Calculations on Au2In3Sn (R3m) with DFT-PBE yield an E_f of -0.16 eV per atom.
Calculations on β-germanium(IV) nitride(0001) surface (6.2 Å film) with DFT-PBEsol yield an EA of 5.04 eV.
Calculations on AgAl(11-20) surface (R-3m) (7.3 Å film) with WC yield a vacuum work function of 4.29 eV.
With SCAN, we obtain for InGaS3 (R3c) a calculated band gap of 0.54 eV. Experiment gives InGaS3 (P61) a band gap of 2.73 eV (imaging spectroscopic ellipsometry).
With DFT-r2SCAN, we obtain for an In-on-Mg substitution (In_Mg) (next to 10 Mg and 2 Sb) in Mg6CuSb (Amm2) (4.17% In) a DOS within ~0.4 eV of EF of 0.308 states/eV per atom.
Calculations on a (101) slab of dizirconium silicide (Zr2Si) (I4/mcm) (10.3 Å film) with RPBE (remark: doubtful: it includes the strain energy of another functional's geometry) yield an E_surf of 1.81 J m-2.
With LAK, we obtain for the (111) surface of Cu2O (Pn-3m) (9.8 Å film) an EA of 4.10 eV. In the lab, Cu2O (cuprite, Pn-3m) shows an electron affinity of 3.2 eV.
Calculations on ordered Sc0.75Al0.25N(010) surface (C2/m) (4.7 Å film) with DFT-PBE yield an EA of 3.16 eV.